DFT results

K2PdC2 (space group P-3m1) by r²SCAN (remark: without LO-TO splitting) => ω_max(Γ) 1869 cm-1 [experimental value: highest zone-centre phonon 1850 cm⁻¹ (powder, Raman)]
CaK3HP2O8 (space group No. 12), free carriers (electrons) by r2SCAN with spin–orbit coupling => Seebeck coefficient (1e+18 cm⁻³ doping, 900 K) -552 uV/K, Seebeck coefficient (1e+19 cm⁻³ doping, 900 K) -355 uV/K, Seebeck coefficient (1e+20 cm⁻³ doping, 900 K) -170 uV/K
Ag2CuAsO4 (space group P1) by r²SCAN => average frequency weighted by the Ag partial VDOS 81 cm-1, average frequency weighted by the Cu partial VDOS 159 cm-1, average frequency weighted by the As partial VDOS 307 cm-1, average frequency weighted by the O partial VDOS 420 cm-1
ScNi2SbO6 (space group No. 146), at 300 K by r2SCAN+U => median MFP of heat-carrying phonons 93 nm, median speed of heat-carrying phonons 3.7 km/s, median lifetime of heat-carrying phonons 20 ps
cubic La2O3 (space group Ia-3), at 600 K by r²SCAN => cubic-to-harmonic force ratio in percent at classical thermal displacements 21, four-phonon percentage of the total scattering rate of heat-carrying phonons 5, percent of lattice heat conduction due to interband phonon tunneling 22
FeAsO4 (iron(III) arsenate) (space group No. 74) by r2SCAN+U => Fe RMS displacement per axis at 298 K 0.074 angstrom, As RMS displacement per axis at 298 K 0.069 angstrom, O RMS displacement per axis at 298 K 0.090 angstrom
TbO(OH) (space group P21/m), holes by HSE => maximum PF/τ at room temperature 8.3 ×10¹⁰ W/(m K² s), maximum PF/τ at 600 K 20 ×10¹⁰ W/(m K² s), maximum PF/τ at 900 K 39 ×10¹⁰ W/(m K² s)
Cu6GeNbS8 (space group No. 186), at 300 K by r²SCAN (remark: metallic, and in good metals electrons carry most of the heat; the lattice part leaves out scattering by electrons, so may be too high) => lattice thermal conductivity along the a axis within a single 100 nm grain 2.1 W/m·K, intragranular κ_lat along the b axis (grain size 100 nm) 2.1 W/m·K, intragranular κ_lat along the c axis (grain size 100 nm) 1.9 W/m·K